First-principles data

According to mBJ, S substituting for Se in Zn2OSe [I-42d] (1 in 8) has a calculated largest eigenvalue gap in the neighborhood of the Fermi level of 2.263 eV and a calculated E_LUMO − E_HOMO of 2.263 eV. According to DFT (PBEsol), AuRbCsCl [R3m, No. 160] has a wavenumber of the lowest-lying optical phonon at the Brillouin zone centre (negative if imaginary) of 46.93 cm⁻¹. At the DFT (PBEsol) level, PdCo(10-10) surface [P-3m1, No. 164] (thickness t = 4.6 Å) (remark: doubtful: the cells may differ in a second way, such as a distortion that only some of them made, so their differences needn't come from the stated change) shows a work function Φ of 5.07 eV. According to GW (G₀W₀@r2SCAN), MgTe [F-43m] has a calculated largest eigenvalue gap in the neighborhood of the Fermi level of 3.848 eV and a calculated E_LUMO − E_HOMO of 3.848 eV. As measured, MgTe (F-43m) has a band gap of 3.5 eV (quoted in the Experimental column of Table 1). At the optB86b-vdW level, a neutral Zn vacancy (next to 2 Au, 8 Ni and 2 Zn) in Ni6AuZn5 [P2/m] (24-atom cell) shows an electronic DOS in a window of about ±0.4 eV centered on the Fermi energy of 0.611 states/eV per atom. According to r2SCAN+rVV10, Nb_{Mo} in H2MoO3Cl2 [Pmn21, No. 31] (1 out of 4) has a net spin magnetic moment per cell of 1 μB and a highest spin magnetic moment among all atomic sites of 0.569 μB. According to DFT (PBEsol), HgLi2HF6(100) surface [C2/m, No. 12] (thickness t = 11.2 Å) has a surface energy of 0.20 J/m^2. According to r2SCAN meta-GGA, InMgSr3(010) surface [Cmcm, No. 63] (thickness t = 11.0 Å) has a surface energy of 0.34 J/m^2. According to HSE06 hybrid DFT, Y3La2(10-11) surface [R-3m, No. 166] (thickness t = 9.3 Å) has an electronic DOS in a window of about ±0.2 eV centered on the Fermi energy of 1.302 states/eV per atom. According to r2SCAN meta-GGA, Mn_{Ag} in chalcopyrite silver indium ditelluride (1 out of 8) (remark: doubtful: the moment doesn't fit the electron count, so bands are partly filled on this k-mesh) has a calculated largest eigenvalue gap in the neighborhood of the Fermi level of 0.493 eV and a calculated E_LUMO − E_HOMO of 0.000 eV. As measured, undoped AgInTe2 (chalcopyrite, I-42d) has a band gap of 0.95 eV. According to optB88-vdW, Hf_{Zr}⁰ (site 1 of 2) in Zr2Hf2Se5Te3 [P3m1, No. 156] (36-atom supercell) has an electronic DOS in a window of about ±0.4 eV centered on the Fermi energy of 0.242 states/eV per atom. At the r2SCAN+rVV10 level, Cl_{S} in BiSc2S [R-3m, No. 166] (1 out of 7) shows an electronic DOS in a window of about ±0.4 eV centered on the Fermi energy of 0.463 states/eV per atom.